| Crystal | Space group | Case | measured | Functional | Remark | Volume [Å³/atom] |
|---|---|---|---|---|---|---|
| Ba2Ga6SiGe | Aem2 | 2 + 2 superlattice | - | DFT-PBEsol | - | 22.0 |
| Sr3Pb3N2Bi2 | P-6m2 | 1 + 1 superlattice | - | PET-OMAD-S (machine-learned potential) | - | 26.7 |
| A15 Mo3Ir | - | - | - | DFT-PBEsol | - | 15.1 |
| NaCl-type KBr | - | - | volume = 35.94 Å³/atom (diffraction) | PET-OMat-S+D3(BJ) (machine-learned potential) | - | 35.4 |
| BaPbTi2O6 | P4mm | 1 + 1 superlattice | - | mBEEF | doubtful: it relaxed to a cell whose proportions differ from the given one's by over 8% | 13.4 |
| CoNiAu2Cu2In2 | Pmmm | 2 + 2 superlattice | - | DFT-PBEsol | not the ground state | 14.5 |
| AuCuAgS2 | P4/mmm | 1 + 1 superlattice | - | DFT-r2SCAN | - | 19.2 |
| Ni2BC | Amm2 | 3 + 3 superlattice | - | PET-OMat-S (machine-learned potential) | - | 8.2 |
| Al2Ga2Se3STe2 | Pm | 2 + 2 superlattice | - | DFT-r2SCAN | - | 28.2 |
| Hf2Au2InGa | R3m | 2 + 2 superlattice | - | PET-MAD-S 1.6 (machine-learned potential) | - | 21.1 |
| Nb5RuGe2 | P-4m2 | - | - | MACE-MPA-0 (machine-learned potential) | - | 16.5 |
| BaAg2 | P6/mmm | - | BaAg2 (Imma): volume = 28.16 Å³/atom (diffraction) | DFT-r2SCAN | - | 29.7 |
| Ca4AgAuN2 | Amm2 | 1 + 1 superlattice | - | DFT-PBEsol | - | 19.4 |
| ordered ZnS0.5Se0.5 | I-42d | - | - | optB86b-vdW | - | 21.3 |
| CsNaZn2As2 | P4mm | - | - | PET-OMat-S (machine-learned potential) | - | 27.2 |
| ordered Mo0.5W0.5N | P-6m2 | 1 + 1 superlattice | - | DFT-r2SCAN | - | 10.2 |